When rock-salt europium(II) telluride is calculated with RPBE, the shear modulus (isotropic average) is 20.9 GPa, the isotropic Young's modulus is 50.3 GPa, the aggregate Poisson's ratio is 0.203, the C11 is 73.1 GPa, the C12 is 5.8 GPa and the C13 is 5.8 GPa. In experiments on EuTe (Fm-3m), the C11 is 93.6 GPa (77.6 K) and the C12 is 6.7 GPa (77.6 K).
When α-boron suboxide is calculated with HSEsol, the shear modulus (isotropic average) is 223 GPa, the isotropic Young's modulus is 513 GPa, the aggregate Poisson's ratio is 0.151, the C11 is 633 GPa, the C12 is 137 GPa and the C13 is 52.3 GPa. Experiment gives it a shear modulus of 204 GPa (isotropic average) and a Young's modulus of 470 GPa (ceramic, 298 K, with <1% boron, extrapolated to zero porosity).
We ran DFT (PBEsol) on ZnAl2O4 spinel [Fd-3m] and found that its shear modulus (isotropic average) is 104 GPa, its isotropic Young's modulus is 265 GPa, its aggregate Poisson's ratio is 0.281, its C11 is 291 GPa, its C12 is 158 GPa and its C13 is 158 GPa. In the lab, ZnAl2O4 (Fd-3m) shows a shear modulus of 95.1 GPa (gahnite, Voigt-Reuss-Hill average, Brillouin scattering), a Young's modulus of 230 GPa (ceramic), a C11 of 295 GPa (spinel, single crystal, 298 K, Brillouin scattering) and a C12 of 163 GPa (spinel, single crystal, 298 K, Brillouin scattering).
When smithsonite (zinc carbonate) is calculated with rVV10, the shear modulus (isotropic average) is 51.6 GPa, the isotropic Young's modulus is 136 GPa, the aggregate Poisson's ratio is 0.317, the C11 is 241 GPa, the C12 is 110 GPa and the C13 is 77.4 GPa.
We ran r²SCAN+D4 on lithium azide [C2/m] and found that its shear modulus (isotropic average) is 18.5 GPa, its isotropic Young's modulus is 48.4 GPa, its aggregate Poisson's ratio is 0.306, its C11 is 76.8 GPa, its C12 is 21.5 GPa and its C13 is 17.2 GPa.
When bertrandite (Be4Si2O7(OH)2) is calculated with RPBE, the shear modulus (isotropic average) is 71.3 GPa, the isotropic Young's modulus is 164 GPa, the aggregate Poisson's ratio is 0.153, the C11 is 226 GPa, the C12 is 24.3 GPa and the C13 is 29.8 GPa.
We ran HSEsol on cubic perovskite BTO and found that its shear modulus (isotropic average) is 129 GPa, its isotropic Young's modulus is 319 GPa, its aggregate Poisson's ratio is 0.233, its C11 is 348 GPa, its C12 is 124 GPa and its C13 is 124 GPa. In the lab, BaTiO3 (Pm-3m) shows a Young's modulus of 120 GPa (cubic, ceramic, above Tc), a C11 of 214 GPa (cubic) and a C12 of 140 GPa (cubic). In the lab, BaTiO3 (P4mm) shows a shear modulus of 37 GPa (298 K). In the lab, BaTiO3 (tetragonal, P4mm) shows a Poisson's ratio of 0.332 (polycrystal, 293 K).
We ran BLYP on rock-salt sodium bromide [Fm-3m] and found that its shear modulus (isotropic average) is 10.3 GPa, its isotropic Young's modulus is 25.8 GPa, its aggregate Poisson's ratio is 0.254, its C11 is 32.1 GPa, its C12 is 10.3 GPa and its C13 is 10.3 GPa. When it is measured, the shear modulus is 11.6 GPa, the Young's modulus is 28 GPa (cubic, polycrystal, 293 K), the Poisson's ratio is 0.26, the C11 is 40.2 GPa (single crystal, 298 K) and the C12 is 10.01 GPa (300 K).
When elemental silver [Fm-3m] is calculated with revPBE+D3, the shear modulus (isotropic average) is 39.5 GPa, the isotropic Young's modulus is 107 GPa, the aggregate Poisson's ratio is 0.349, the C11 is 145 GPa, the C12 is 104 GPa and the C13 is 104 GPa. As measured, Ag (Fm-3m) has a shear modulus of 30.3 GPa (fcc), a Young's modulus of 82.7 GPa (fcc), a Poisson's ratio of 0.37 (polycrystal, 295 K), a C11 of 120 GPa (fcc, single crystal, 298 K) and a C12 of 89.7 GPa (fcc, single crystal, 298 K).
We ran r²SCANh on rubidium tetrachlorocuprate [Cmce] and found that its shear modulus (isotropic average) is 8.82 GPa, its isotropic Young's modulus is 22.8 GPa, its aggregate Poisson's ratio is 0.295, its C11 is 43.4 GPa, its C12 is 11.6 GPa and its C13 is 11.6 GPa.
We ran vdW-DF2 on hexagonal tungsten carbide and found that its shear modulus (isotropic average) is 245 GPa, its isotropic Young's modulus is 589 GPa, its aggregate Poisson's ratio is 0.204, its C11 is 612 GPa, its C12 is 195 GPa and its C13 is 139 GPa. Measurements on it find a shear modulus of 270 GPa (298 K), a Young's modulus of 696 GPa (simple hexagonal), a Poisson's ratio of 0.22 (hexagonal), a C11 of 720 GPa (single crystal), a C12 of 254 GPa (single crystal) and a C13 of 267 GPa (single crystal).
We ran r²SCAN+D4 on γ-titanium aluminide [P4/mmm] and found that its shear modulus (isotropic average) is 77.6 GPa, its isotropic Young's modulus is 191 GPa, its aggregate Poisson's ratio is 0.229, its C11 is 211 GPa, its C12 is 63.6 GPa and its C13 is 83.8 GPa. In experiments on TiAl (L1_0, P4/mmm), the Young's modulus is 173 GPa (298 K). In experiments on TiAl (γ, P4/mmm), the shear modulus is 70.1 GPa and the Poisson's ratio is 0.238.